Simulation summary

Calculations on Ga4I7 in #166 with DFT (r2SCAN) yield a harmonic mean of the directional hole effective masses of 1.123 m0.
With DFT (r2SCAN), we obtain for Al4P3As in Amm2 (+2.4% uniaxial strain along [010], other dimensions held) a lowest Γ-point phonon frequency excluding acoustic modes (imaginary reported as negative) of 96.74 cm^-1, an average high-frequency dielectric constant of 7.589 and an orientationally averaged refractive index in the long-wavelength limit of 2.755.
With vdW-DF-cx, we obtain for SrLaGaO4 in I4mm (-0.75% biaxial strain in the (110) plane) a mean atomic volume of 13.2 Å^3/atom.
With DFT (LDA), we obtain for WTaCSi in #160 a DOS within ~0.2 eV of E_F of 0.711 states/eV per atom and a Fermi velocity averaged over the Fermi surface of 4.289 10⁵ m/s.
Calculations on zirconium disulphide in #14 (+0.8% biaxial strain in the (010) plane) with GFN1-xTB (tight binding) yield a harmonic mean of the directional hole effective masses of 0.755 m0, a strain energy per atom of 0.669 meV per atom and an average in-plane stress (σ_xx + σ_yy)/2 (tensile > 0) of 0.644 GPa.
Calculations on Hf2WMoN4 in C2/m (at 1.5 GPa) with DFT (PBEsol) yield a mean atomic volume of 10.6 Å^3/atom.
With DFT (PBEsol), we obtain for YSc2AlN4 in #10 a lowest Γ-point phonon frequency excluding acoustic modes (imaginary reported as negative) of -88.77 cm^-1.
With DFT (PBEsol), we obtain for Hf2TiNbN4 in Pmmm (+1% biaxial strain in the (100) plane) an a-axis lattice constant of 3.084 Å, a unit-cell parameter b of 4.449 Å, a c of 6.313 Å, a ρ of 10.62 g/cm³, a mean nearest-neighbour (NN) spacing of 2.188 Å and a shortest N nearest-neighbour distance of 2.155 Å.
Calculations on InCrO3 in #33 with MACE-MPA-0 (machine-learned potential) yield a bulk modulus B of 177 GPa.
With DFT (PBE), we obtain for K4NaCl5 in #12 (-2% biaxial strain in the (001) plane) a theoretical lowest direct band-gap energy E_dir of 5.066 eV.
Calculations on CaF2 in Fm-3m (+0.5% biaxial strain in the (001) plane) with DFT (PBE) yield a mean atomic volume of 14.1 Å^3/atom. Experiment gives unstrained CaF2 (Fm-3m) a volume of 13.59 Å³/atom (298 K, diffraction).
With DFT (PBEsol), we obtain for Rb2TeCl3Br3 in R3m a harmonic mean of the directional hole effective masses of 1.597 m0.